{"formula": "ordered Ta0.5Nb0.5Ir3", "sg": "P-6m2", "case": "under biaxial strain of +4.5% in the (0001) plane", "xc": "GGA-PBEsol", "calculated energy gap [eV]": 0.00}
{"formula": "NiAs-type BaO", "xc": "MS0", "calculated energy gap [eV]": 2.98, "experiment": "BaO (rocksalt, Fm-3m): band gap 4.0 eV"}
{"formula": "AgSn", "sg": "Pm-3m", "xc": "GGA-PBEsol", "calculated energy gap [eV]": 0.00}
{"formula": "CoPt3", "sg": "Pm-3m", "case": "spins parallel", "xc": "GGA-PBEsol", "calculated energy gap [eV]": 0.00}
{"formula": "ScBN2", "sg": "P-6m2", "case": "using the AlBN2 cell parameters", "xc": "LDA", "calculated energy gap [eV]": 0.00}
{"formula": "Mg2AsN3", "sg": "Cmce", "case": "on the lattice of Mg2PN3", "xc": "HSE", "calculated energy gap [eV]": 4.13}
{"formula": "HfZr2Ru4Ge4", "sg": "Immm", "xc": "HSE", "calculated energy gap [eV]": 0.00}
{"formula": "Ru4Rh3Co", "sg": "Pm", "case": "under biaxial strain of +1.6% in the (001) plane", "xc": "GGA-PBEsol", "calculated energy gap [eV]": 0.00}
{"formula": "CuIn3Sb2Se2", "sg": "P-4m2", "xc": "SG4", "calculated energy gap [eV]": 0.00}
{"formula": "Cd7Cu", "sg": "Fmmm", "xc": "HSE12s", "remark": "doubtful: it relaxed to a cell whose proportions differ from the given one's by over 8%", "calculated energy gap [eV]": 0.00}
{"formula": "Ga5N3Se3", "sg": "Pmm2", "xc": "r²SCAN", "calculated energy gap [eV]": 0.00}
{"formula": "SrPdS2O", "sg": "Cmcm", "xc": "HSE", "calculated energy gap [eV]": 0.00}
{"formula": "MgZn2Te3", "sg": "Cc", "xc": "GGA-PBEsol", "calculated energy gap [eV]": 1.54}
{"formula": "Pb3Zn2S2Te3", "sg": "Cm", "xc": "evGW@r2SCAN", "calculated energy gap [eV]": 1.04}
{"formula": "HfRuCl6", "sg": "P-31m", "xc": "B1WC", "calculated energy gap [eV]": 3.15}
{"formula": "Mg2TiSiN4", "sg": "Pmn21", "case": "+1.5% biaxial (001) strain at constant perpendicular cell length", "xc": "LAK", "calculated energy gap [eV]": 3.23}
{"formula": "Ba2BiTaO6", "sg": "Pmm2", "xc": "r²SCAN", "calculated energy gap [eV]": 2.18, "experiment": "Ba2BiTaO6 (R-3): band gap 3.2 eV (film, 40 nm, optical absorption)"}
{"formula": "alpha-MoO3", "case": "+2.4% biaxial (010) strain at constant perpendicular cell length", "xc": "HSE", "calculated energy gap [eV]": 3.61, "experiment": "unstrained MoO3 (orthorhombic layered, Pnma): band gap 3.0 eV"}
{"formula": "LiCd2InSe4", "sg": "I-42m", "case": "+3% biaxial (001) strain at constant perpendicular cell length", "xc": "LDA", "calculated energy gap [eV]": 0.80}
{"formula": "Hf2NiSi2", "sg": "C2/m", "xc": "GGA-PBEsol", "calculated energy gap [eV]": 0.00}
{"formula": "Fe3CoMnNi", "sg": "P4mm", "case": "under biaxial strain of -0.8% in the (001) plane", "xc": "PBEsol+SOC", "calculated energy gap [eV]": 0.00}
{"formula": "ordered Hf0.5Ti2.5C2", "sg": "P3m1", "case": "at 16 gigapascals", "xc": "HSE", "calculated energy gap [eV]": 0.00}
{"formula": "nitronium nitrate (N2O5)", "case": "at 1 gigapascals", "xc": "HSE06+D3", "calculated energy gap [eV]": 3.05}
{"formula": "NiAuCu3In", "sg": "P-6m2", "xc": "HSE", "calculated energy gap [eV]": 0.00}